Computed values

With PBEsol, we obtain for MnPtCoAl (F-43m) a magnetization M of 1.25 μB per atom.
With SevenNet-0 (machine-learned potential), we obtain for Sc6Sn2N (P-3m1) a lowest optical phonon frequency at Γ (imaginary shown as negative) of 60.52 1/cm.
With SevenNet-0 (machine-learned potential), we obtain for FePt₄PdAs (P4/mmm, no. 123) a stiffness matrix element C44 of 57.28 GPa, a frequency of the highest optical mode at Γ in the computed cell of 208.6 1/cm, a Poisson's ratio (Voigt–Reuss–Hill average) of 0.361, a polycrystalline P-wave velocity of 4.095 km/s, a polycrystalline transverse sound velocity of 1.910 km/s and an elastic Debye temperature θD of 255.1 K.
With PBEsol, we obtain for WTiCrC₃ (P3m1, no. 156) a magnetization M of 0.08 μB per atom.
With optB88-vdW, we obtain for GePbC₂ (P3m1, no. 156) a DOS near EF (about ±0.4 eV) of 0.125 states/eV per atom.
With r2SCAN, we obtain for Au₃TaTe₄ (P4̄2m, no. 111) a DOS near EF (about ±0.2 eV) of 0.085 states/eV per atom.
Calculations on stannite-type AZTS (P = 3 GPa) with r2SCAN yield a cell volume per atom of 21.9 Å^3/atom.
Experiment gives NaSbO3 (ilmenite, R-3) a band gap of 3.6 eV. With optB88-vdW, we obtain for sodium metaantimonate (Cmcm, no. 63) a calculated VBM–CBM gap of 1.09 eV.
With PBEsol, we obtain for Sr₃GeH₂ (Cmcm, no. 63) a lowest optical phonon frequency at Γ (imaginary shown as negative) of 41.27 1/cm.
With TASK, we obtain for CaFeOTe (P2₁/m, no. 11) (+2% isotropic strain within the (001) plane) a calculated VBM–CBM gap of 1.61 eV.
With v2-sregTM, we obtain for VCo (Pm3̄m, no. 221) (+1.5% uniaxial deformation along [111]) a magnetization M of 0.96 μB per atom.
Calculations on Pd₉AuSn₂ (P3̄m1, no. 164) with HSE06 yield a calculated VBM–CBM gap of 0.00 eV.
Calculations on Cu₂CdO₄ (I4₁/a, no. 88) (+1.5% isotropic strain within the (001) plane) with r2SCAN yield an E_strained − E_unstrained of 2.767 meV per atom and a direction-averaged in-plane stress σip (positive for tension) of 2.942 GPa.
With HSE06, we obtain for SrNi₂GaAl (I4̄m2, no. 119) a calculated VBM–CBM gap of 0.00 eV.
With HSE06+D3(BJ), we obtain for In3Te4 (R-3m) (+1.5% uniaxial strain along [0001]) a DOS near EF (about ±0.2 eV) of 0.182 states/eV per atom, an E_strained − E_unstrained of 0.853 meV per atom and a uniaxial stress (tension positive) of 0.602 GPa.
With PET-OMat-S (machine-learned potential), we obtain for Ni3AuZn (C2/c) a cell volume per atom of 12.7 Å^3/atom.
Calculations on W₆Cu₇ (R3̄m, no. 166) with EAM (force field) yield a cell volume per atom of 13.8 Å^3/atom.
With LDA, we obtain for Rb₂SBr₄ (I4/mmm, no. 139) (shear strain of +4.5% between the [100] and [001] directions) a calculated VBM–CBM gap of 1.82 eV.
In experiments on unstrained NaTiSe4 (P21/c), the volume is 23.86 Å³/atom (diffraction). Calculations on NaTiSe₄ (P2₁/c, no. 14) (+1% isotropic strain within the (010) plane) with PBEsol yield a cell volume per atom of 23.8 Å^3/atom.
Calculations on chromium(II) pyrophosphate (P2₁/c, no. 14) (same cell size and shape as Co₂P₂O₇) with PBEsol yield a magnetization M of 0.73 μB per atom.
Calculations on YScTi2V2Ir4 (C222) with r2SCAN yield a unit-cell parameter a of 5.920 Å, a unit-cell parameter b of 10.34 Å, a lattice parameter c of 5.931 Å, a density of 10.07 g/cm³, an average nearest-neighbor distance of 2.620 Å and a shortest V–neighbor distance in the first coordination shell of 2.469 Å.
Calculations on SrMg₃SiN₄ (Cm, no. 8) with r2SCAN yield a Hill-averaged shear modulus GH of 79.87 GPa, a VRH Young's modulus of 196.8 GPa, a Poisson's ratio (Voigt–Reuss–Hill average) of 0.232, a polycrystalline P-wave velocity of 7.978 km/s and a polycrystalline transverse sound velocity of 4.711 km/s.
With r2SCAN, we obtain for HfZrW4Mo2C6 (Pm) a cell volume per atom of 11.8 Å^3/atom.
Calculations on Pd₅Si (Cmmm, no. 65) with r2SCAN yield a calculated VBM–CBM gap of 0.00 eV.
Calculations on C₈H₂Cl₄O₄ (C2/m, no. 12) (P = 4.5 GPa) with HSE06+D3 yield a cell volume per atom of 12.0 Å^3/atom.
Calculations on Pr2GeBr2 (P-3m1) with r2SCAN+D3(BJ) yield a DOS near EF (about ±0.2 eV) of 2.816 states/eV per atom, a spin polarization around the Fermi energy of 81.69 % and a highest spin magnetic moment among all atomic sites of 2.073 Bohr magnetons.
With HSE06, we obtain for PtHg4Cu3 (Pmmm) a DOS near EF (about ±0.2 eV) of 0.253 states/eV per atom.
Calculations on Sn₅Se₃Te₂ (C2/m, no. 12) (P = 1.5 GPa) with r2SCAN yield a cell volume per atom of 28.3 Å^3/atom.
When unstrained SnS (orthorhombic, Pnma) is measured, the band gap is 1.08 eV. Calculations on beta-SnS (Cmcm) (-1.6% uniaxial strain along [010]) with rev-vdW-DF2 yield a calculated VBM–CBM gap of 0.40 eV.
Calculations on W3TiS7Te (P3m1) with HSE06+D3(BJ) (remark: doubtful: it includes the strain energy of another functional's geometry) yield a ΔEf of -0.93 eV/atom.
With PET-MAD-S 1.6 (machine-learned potential), we obtain for RbLiPtF₆ (P3̄1c, no. 163) a ΔEf of -2.37 eV/atom.
With PBEsol+DMFT, we obtain for Zr₆RuRh (I4/mmm, no. 139) a maximum long-time d-shell magnetic moment in the paramagnetic phase of 0.102 Bohr magnetons, a max. d-shell μ_inst of 1.486 Bohr magnetons and an effective mass enhancement of 1.040.